Simulation summary

We ran DFT (r2SCAN) on Ni2PdRu (P4/mmm, No. 123) (remark: doubtful: a missing or small moment may come from starting with too little spin, or none) and found that its volume per atom is 12 Å^3/atom. When CuAlTe2 (Pm) (at 1 GPa) is calculated with HSE06+D3 (remark: doubtful), the volume per atom is 25 Å^3/atom. We ran MEAM (force field) on Co8Pd (I4/mmm, No. 139) ((001) biaxial strain, ε = +1%) and found that its volume per atom is 12 Å^3/atom. When Ni3Pt (R-3m, No. 166) is calculated with DFT (r2SCAN), the volume per atom is 12 Å^3/atom. When Cs3IO (Pm-3m, No. 221) is calculated with DFT (PBEsol), the volume per atom is 39 Å^3/atom. We ran DFT (r2SCAN) on F6LaSc (Fm-3m, No. 225) and found that its volume per atom is 21 Å^3/atom. We ran r2SCAN+D3(BJ) on Ca2In2Se5 (P-3m1, No. 164) and found that its volume per atom is 28 Å^3/atom. When Ca4Se5Sr2Te (C2, No. 5) is calculated with PET-MAD-S 1.6 (machine-learned potential), the volume per atom is 29 Å^3/atom. When HNa (R3m, No. 160) is calculated with DFT (r2SCAN), the volume per atom is 14 Å^3/atom. Experimentally, HNa (Fm-3m) has a volume of 14.53 Å³/atom (diffraction). When AgCd2Fe (P4/mmm, No. 123) ((001) biaxial strain, ε = +3%) is calculated with r2SCAN-L, the volume per atom is 18 Å^3/atom. When O6RuSr2Zn (C2/m, No. 12) is calculated with MACE-MPA-0 (machine-learned potential), the volume per atom is 13 Å^3/atom. When Cl6Na3Sc (R-3, No. 148) is calculated with DFT (r2SCAN), the volume per atom is 25 Å^3/atom. We ran hybrid DFT (HSE06) on Pb3SnS4 (R-3m) (at 6 GPa) and found that its volume per atom is 24 Å^3/atom. When chalcopyrite MgSiAs2 (I-42d) is calculated with SCAN, the volume per atom is 23 Å^3/atom. We ran DFT (r2SCAN) on BaGeIr (P4/nmm, No. 129) ((001) biaxial strain, ε = +3%) (remark: doubtful: it relaxed to a cell whose proportions differ from the given one's by over 8%) and found that its volume per atom is 30 Å^3/atom. When As2In5Sb3 (R3m, No. 160) is calculated with hybrid DFT (HSE06), the volume per atom is 32 Å^3/atom. We ran rigid-ion Morse (force field) on Mg2O4Si (Cmc2_1, No. 36) and found that its volume per atom is 9 Å^3/atom. Experiment gives Mg2O4Si (Pnma) a volume of 10.37 Å³/atom (diffraction). We ran MACE-MPA-0 (machine-learned potential) on PbSeSnTe (C2/m, No. 12) and found that its volume per atom is 31 Å^3/atom. When LaFeF6 (Fm-3m) (-0.8% biaxial strain in the (110) plane) is calculated with PET-OMat-S (machine-learned potential), the volume per atom is 20 Å^3/atom. When Cu2HgPbS4 (I-42m, No. 121) is calculated with r2SCAN+SOC, the volume per atom is 22 Å^3/atom. We ran DFT (r2SCAN) on Al2Au2Se3Te (C2, No. 5) (at p = 6 GPa) and found that its volume per atom is 22 Å^3/atom. When AsBr2Cl4Cs2Na (I4/mmm, No. 139) is calculated with MS-B86bl, the volume per atom is 34 Å^3/atom. We ran DFT-LDA on GaSb and found that its volume per atom is 28 Å^3/atom. When InLaSi2 (P-3m1, No. 164) is calculated with r2SCAN+SOC, the volume per atom is 24 Å^3/atom.